CaPd₆Bi [P4/mmm]; DFT-PBEsol; lattice parameter along the a axis: 4.064 Å; lattice constant c: 8.072 Å
Pd₈In [I4/mmm]; N12; formation energy per atom: -0.24 eV atom⁻¹
V5GaAl2, (100) film, about 9 Å thick ({110} on the underlying tetragonal axes), with Zn for the outermost Al; DFT-HSE06; work function φ: 4.33 eV
Li₂H₆PtO₆ [P-3]; HSE06+D3; lattice parameter along the a axis: 5.311 Å; lattice constant c: 4.463 Å; density ρ: 4.737 g cm⁻³; average nearest-neighbour interatomic distance: 1.182 Å; average interlayer spacing: 4.463 Å [experimental value: a = 5.341 Å]